DFT results

At the r2SCAN, of the electrons alone, at long wavelengths level, Cs2O8OsW (I-42m, no. 121) shows an optical index n of 1.747 and an optical birefringence of 0.065.

At the r2SCAN, of the electrons alone, at long wavelengths level, hexagonal delafossite CuO2Sc shows an optical index n of 2.350 and an optical birefringence of 0.189.

At the r2SCAN, of the electrons alone, at long wavelengths level, HgK2O2 (I4/mmm, no. 139) shows an optical index n of 1.725 and an optical birefringence of 0.211.

At the r2SCAN, of the electrons alone, at long wavelengths level, CsBaSb (Pnma) shows an optical index n of 2.523 and an optical birefringence of 0.055.

At the r2SCAN, of the electrons alone, at long wavelengths level, HoNaO6Ti2 (Pm, no. 6) shows an optical index n of 2.340 and an optical birefringence of 0.102.

According to r2SCAN, of the electrons alone, at long wavelengths, CuLa3Se7Sn (P6_3, no. 173) has an optical index n of 2.823 and an optical birefringence of 0.034.

At the PBEsol, of the electrons alone, at long wavelengths level, CsF6GaKLi (F-43m, no. 216) shows an optical index n of 1.533 and an optical birefringence of 0.000.

At the r2SCAN, of the electrons alone, at long wavelengths level, CdF6Pb2 (Immm, no. 71) shows an optical index n of 1.752 and an optical birefringence of 0.009. Measurements on CdF6Pb2 (alloy, Fm-3m) find a refractive index of 1.7049 (at 632.8 nm, 293 K, prism refractometer).

According to r2SCAN, of the electrons alone, at long wavelengths, O7PVZr (C2/m, no. 12) has an optical index n of 1.750 and an optical birefringence of 0.039.

According to r2SCAN, of the electrons alone, at long wavelengths, CdNa2O4Si (Pmn2_1, no. 31) has an optical index n of 1.668 and an optical birefringence of 0.115.

According to r2SCAN, of the electrons alone, at long wavelengths, NaBiTi2O6 (Pmc21) has an optical index n of 2.458 and an optical birefringence of 0.123. Measurements on NaBiTi2O6 (alloy, R3c) find a refractive index of 2.321 (film, transmission fringes).

At the PBEsol, of the electrons alone, at long wavelengths level, tetragonal LiO2Y shows an optical index n of 1.959 and an optical birefringence of 0.015.

At the r2SCAN, of the electrons alone, at long wavelengths level, Be2F5Rb (P321, no. 150) shows an optical index n of 1.349 and an optical birefringence of 0.009. In experiments on Be2F5Rb (phase not stated), the refractive index is 1.332 (mean index).

At the r2SCAN, of the electrons alone, at long wavelengths level, O6Pb3Ti (Pm, no. 6) shows an optical index n of 2.403 and an optical birefringence of 0.076.

According to r2SCAN, of the electrons alone, at long wavelengths, O6ScTaTi (P2_1/c, no. 14) has an optical index n of 2.269 and an optical birefringence of 0.112.

According to r2SCAN, of the electrons alone, at long wavelengths, cubic AlF6K2Li (Fm-3m, no. 225) has an optical index n of 1.424 and an optical birefringence of 0.000. In the lab, AlF6K2Li (phase not stated) shows a refractive index of 1.391 (single crystal, at 589 nm, in the basal plane).

According to r2SCAN, of the electrons alone, at long wavelengths, CaHfO4Rb2 (P2/c, no. 13) has an optical index n of 1.849 and an optical birefringence of 0.074.

At the r2SCAN, of the electrons alone, at long wavelengths level, Cr3O12Sc2 (Ia-3d, no. 230) shows an optical index n of 1.949 and an optical birefringence of 0.000.

At the r2SCAN, of the electrons alone, at long wavelengths level, β-LiNaO4S (P31c, no. 159) shows an optical index n of 1.499 and an optical birefringence of 0.006. Experiment gives LiNaO4S (P31c) a refractive index of 1.49 (trigonal 3m, in the basal plane).

According to r2SCAN, of the electrons alone, at long wavelengths, BaCl3Li (Cmcm, no. 63) has an optical index n of 1.730 and an optical birefringence of 0.020.

According to r2SCAN, of the electrons alone, at long wavelengths, cubic perovskite CsHgF3 (Pm-3m) has an optical index n of 1.718 and an optical birefringence of 0.000.

According to r2SCAN, of the electrons alone, at long wavelengths, Sr2O(CO3) (Amm2) has an optical index n of 1.719 and an optical birefringence of 0.123.

According to r2SCAN, of the electrons alone, at long wavelengths, calcite-type ScBO3 (R-3c) has an optical index n of 1.904 and an optical birefringence of 0.083. In the lab, it shows a refractive index of 1.78 (at 589 nm, least principal value, handbook value in mineralogists' notation).

At the r2SCAN, of the electrons alone, at long wavelengths level, C4KN4Tl (I4_1/a, no. 88) shows an optical index n of 1.524 and an optical birefringence of 0.016.

At the r2SCAN, of the electrons alone, at long wavelengths level, CsHfF5 (P4/mmm) shows an optical index n of 1.412 and an optical birefringence of 0.003.

At the r2SCAN, of the electrons alone, at long wavelengths level, HLaLi2O3 (P2_1/m, no. 11) shows an optical index n of 1.803 and an optical birefringence of 0.186.

At the r2SCAN, of the electrons alone, at long wavelengths level, F4GeSr (P4/nmm, no. 129) shows an optical index n of 1.679 and an optical birefringence of 0.106.

According to r2SCAN, of the electrons alone, B2O6Te (P2_1/c, no. 14) has an optical index n of 1.770 and an optical birefringence of 0.170.

According to r2SCAN, of the electrons alone, at long wavelengths, matlockite-type BaBrF (P4/nmm) has an optical index n of 1.750 and an optical birefringence of 0.021. Experimentally, it has a refractive index of 1.738 (powder, at 589 nm, in the basal plane, grain immersion in white light).

According to r2SCAN, of the electrons alone, at long wavelengths, KNO2 (Cm, no. 8) has an optical index n of 1.432 and an optical birefringence of 0.219. When KNO2 (R-3m) is measured, the refractive index is 1.4 (at 589 nm, along c).

At the r2SCAN, of the electrons alone, at long wavelengths level, Cs3GaO6W (P1, no. 1) shows an optical index n of 1.601 and an optical birefringence of 0.034.

According to r2SCAN, of the electrons alone, at long wavelengths, FeSbSe (P2_1/c, no. 14) has an optical index n of 4.866 and an optical birefringence of 0.125.